Computed values

Compound & Space group & System & Theory & Remark & Result & experimental value \\
\hline
cotunnite-type BaBr$_{2}$ & - & - & DFT (PBE) & - & crystal density 4.640 g/cm^3; ⟨d$_{NN}$⟩ 3.299 Å; a 8.363 Å; unit-cell parameter b 5.061 Å; c-axis length 10.05 Å; average distance from the Br site to its first coordination shell 3.335 Å & density 4.781 g/cm³ (C23), a = 8.276, b = 4.956, c = 9.919 Å (quoted from Brackett et al., on the paper's own axes) \\
ilmenite-type MnGeO$_{3}$ & - & - & DFT (PBEsol) & - & crystal density 5.573 g/cm^3; ⟨d$_{NN}$⟩ 1.928 Å; a 5.021 Å; c-axis length 14.38 Å; ⟨d$_{NN}$⟩ (Ge site, 6-fold coordination) 1.921 Å & a = 5.015 Å (ilmenite, high-pressure phase); MnGeO3 (orthopyroxene, Pbca): density 4.777 g/cm³ (calculated from lattice constants, X-ray diffraction) \\
CsKPb2Br6 & P4/mmm & - & DFT (PBEsol) & - & crystal density 4.373 g/cm^3; ⟨d$_{NN}$⟩ 3.170 Å; a 5.870 Å; c-axis length 11.74 Å; ⟨d$_{NN}$⟩ (K site, 12-fold coordination) 4.114 Å & - \\
Ti$_{3}$Mo$_{3}$Al$_{2}$C$_{4}$ & P3m1, #156 & - & r2SCAN meta-GGA & - & crystal density 5.965 g/cm^3; ⟨d$_{NN}$⟩ 2.219 Å; a 3.032 Å; c-axis length 18.65 Å; average distance from the Mo site to its first coordination shell 2.152 Å & - \\
zinc blende CdTe & - & +2.4% uniaxial deformation along [001] & DFT (PBEsol) & - & crystal density 5.859 g/cm^3; ⟨d$_{NN}$⟩ 2.807 Å; minimum first-shell coordination distance d$_{min}$ of Te 2.807 Å; maximum first-shell bond length around tellurium 2.807 Å; average Poisson strain -0.951 % & unstrained CdTe (zincblende, F-43m): density 5.87 g/cm³ \\
ordered Cd$_{0.5}$Zn$_{0.5}$O & P-6m2, #187 & - & DFT (PBE) & - & crystal density 6.129 g/cm^3; ⟨d$_{NN}$⟩ 2.157 Å; a 3.736 Å; c-axis length 4.702 Å; ⟨d$_{NN}$⟩ (Cd site, 5-fold coordination) 2.235 Å & - \\
SnO$_{2}$ & P6$_{4}$22, #181 & - & r2SCAN meta-GGA & - & crystal density 3.670 g/cm^3; ⟨d$_{NN}$⟩ 1.925 Å; a 5.989 Å; c-axis length 6.586 Å; ⟨d$_{NN}$⟩ (Sn site, 4-fold coordination) 1.925 Å & SnO2 (cassiterite, P42/mnm): density 7 g/cm³ (synthetic) \\
ThCo2Sn2 & P4/nmm & spins alternating (110) planes & DFT (PBEsol) & - & crystal density 10.25 g/cm^3; ⟨d$_{NN}$⟩ 2.625 Å & - \\
rock salt MnS & - & - & DFT (PBE) & not the ground state & crystal density 4.383 g/cm^3; ⟨d$_{NN}$⟩ 2.545 Å; a 5.090 Å; ⟨d$_{NN}$⟩ (Mn site, 6-fold coordination) 2.545 Å & density 3.99 g/cm³ (298 K), a = 5.224 Å (rock salt, diffraction reference card) \\
ZrO2 & Pnma & - & DFT (PBEsol) & - & crystal density 3.253 g/cm^3; ⟨d$_{NN}$⟩ 1.992 Å; a 6.490 Å; unit-cell parameter b 4.005 Å; c-axis length 9.678 Å; ⟨d$_{NN}$⟩ (Zr site, 5-fold coordination) 2.036 Å & ZrO2 (phase not stated): density 5.76 g/cm³ \\
TiTaC & P3m1, #156 & - & DFT (PBEsol) & - & crystal density 10.14 g/cm^3; ⟨d$_{NN}$⟩ 2.136 Å; a 3.054 Å; c-axis length 4.882 Å; ⟨d$_{NN}$⟩ (Ta site, 3-fold coordination) 2.167 Å & - \\
CsCl-type RuSi & - & - & DFT (PBEsol) & - & crystal density 8.715 g/cm^3; ⟨d$_{NN}$⟩ 2.519 Å; a 2.909 Å; ⟨d$_{NN}$⟩ (Ru site, 8-fold coordination) 2.519 Å & density 8.5 g/cm³ (β, B2), a = 2.9 Å (α, CsCl type) \\
NbTiO4 & P21/c & - & DFT (PBEsol) & - & crystal density 5.119 g/cm^3; ⟨d$_{NN}$⟩ 1.985 Å; a 5.576 Å; unit-cell parameter b 4.720 Å; c-axis length 5.595 Å; interaxial angle β in the conventional cell 115.5 ° & - \\
Cd4HgTe5 & Imm2 & - & DFT (PBE) & - & crystal density 5.937 g/cm^3; ⟨d$_{NN}$⟩ 2.858 Å; a 4.675 Å; unit-cell parameter b 23.35 Å; c-axis length 6.601 Å; ⟨d$_{NN}$⟩ (Hg site, 4-fold coordination) 2.875 Å & - \\
rock-salt AgCl & Fm-3m & -0.5% biaxial strain in the (001) plane & DFT-LDA & - & crystal density 6.225 g/cm^3; ⟨d$_{NN}$⟩ 2.664 Å; minimum first-shell coordination distance d$_{min}$ of Cl 2.664 Å; maximum first-shell bond length around chlorine 2.693 Å; strain perpendicular to the (001) plane 0.605 % & unstrained AgCl (cerargyrite, Fm-3m): density 5.56 g/cm³ (given as specific gravity) \\
spinel Na$_{2}$WO$_{4}$ & - & (001) in-plane biaxial strain of +1.6% & DFT (PBE) & - & crystal density 4.827 g/cm^3; ⟨d$_{NN}$⟩ 1.978 Å; minimum first-shell coordination distance d$_{min}$ of Na 2.404 Å; maximum first-shell bond length around sodium 2.482 Å; strain perpendicular to the (001) plane -1.023 % & - \\
SbGa$_{3}$N$_{2}$AsP & Cm, #8 & - & DFT (PBE) & - & crystal density 5.314 g/cm^3; ⟨d$_{NN}$⟩ 2.135 Å; a 11.53 Å; unit-cell parameter b 3.897 Å; c-axis length 6.583 Å; interaxial angle β in the conventional cell 100.8 ° & - \\
SnSi$_{2}$Ge$_{3}$ & I-4m2, #119 & - & DFT (PBEsol) & - & crystal density 4.610 g/cm^3; ⟨d$_{NN}$⟩ 2.456 Å & - \\
ZrAl2 & Fd-3m & - & r2SCAN meta-GGA & - & crystal density 4.577 g/cm^3; ⟨d$_{NN}$⟩ 2.803 Å; a 7.497 Å; ⟨d$_{NN}$⟩ (Zr site, 16-fold coordination) 3.143 Å & ZrAl2 (C14, MgZn2 type Laves phase, P63/mmc): density 4.56 g/cm³ (calculated from X-ray cell) \\
Mg$_{3}$Cd$_{4}$O$_{7}$ & R3m, #160 & - & DFT (PBE) & - & crystal density 5.045 g/cm^3; ⟨d$_{NN}$⟩ 2.093 Å; a 3.446 Å; c-axis length 60.93 Å; ⟨d$_{NN}$⟩ (Cd site, 4-fold coordination) 2.201 Å & - \\
Ba$_{6}$SnSiO$_{10}$ & I-42m, #121 & - & DFT (PBEsol) & - & crystal density 5.964 g/cm^3; ⟨d$_{NN}$⟩ 2.185 Å; a 7.294 Å; c-axis length 11.83 Å; ⟨d$_{NN}$⟩ (Sn site, 4-fold coordination) 1.940 Å & - \\
ZrSi$_{4}$C$_{5}$ & I-4, #82 & - & DFT (PBEsol) & - & crystal density 3.845 g/cm^3; ⟨d$_{NN}$⟩ 1.919 Å; a 7.080 Å; c-axis length 4.543 Å; ⟨d$_{NN}$⟩ (Zr site, 4-fold coordination) 2.158 Å & - \\
Cs$_{2}$InScH$_{6}$ & Fm-3m, #225 & - & DFT (PBEsol) & - & crystal density 3.905 g/cm^3; ⟨d$_{NN}$⟩ 2.302 Å; a 9.021 Å; ⟨d$_{NN}$⟩ (Sc site, 6-fold coordination) 2.018 Å & - \\
Zn6MnO8 & Fm-3m & - & DFT (PBE) & - & crystal density 5.974 g/cm^3; ⟨d$_{NN}$⟩ 2.049 Å; a 8.616 Å; ⟨d$_{NN}$⟩ (Zn site, 6-fold coordination) 2.162 Å & - \\